Computed values

1. KAuF6 (R-3m): CAM-B3LYP (remark: without LO-TO splitting) top zone-centre optical mode 647 cm⁻¹
2. Na2LaSbTe4 (P2/m, #10): MS-B86bl (remark: doubtful) electron effective mass m* 0.24 m_0
3. LiNaSO4 (I-4, #82): TM volume per atom 13.2 Å^3/atom; vs experiment: LiNaSO4 (P31c): volume = 11.83 Å³/atom (296 K, diffraction)
4. Sc5Al3N8 (R-3m, #166): DFT (PBEsol) single-crystal elastic constant C13 96.87 GPa, single-crystal elastic constant C33 490.2 GPa, single-crystal elastic constant C44 145.8 GPa, VRH Poisson's ratio 0.218, longitudinal sound speed in the polycrystalline material 10.09 km/s, transverse wave speed c_T in a polycrystalline solid 6.059 km/s
5. Ga5In3Sb8 (P3m1, #156): MACE-MPA-0 (machine-learned potential) (remark: without LO-TO splitting) top zone-centre optical mode 198 cm⁻¹
6. TaCoGe (P4/nmm): r2SCAN meta-GGA volume per atom 14.0 Å^3/atom
7. BaCaAu2Zn2 (P-3m1, #164): r2SCAN meta-GGA lowest zone-center optical phonon frequency (negative if imaginary) 55.82 cm⁻¹
8. Mg2SnPbPAs3 (P1, #1): TASK computed minimum vertical band gap 1.145 eV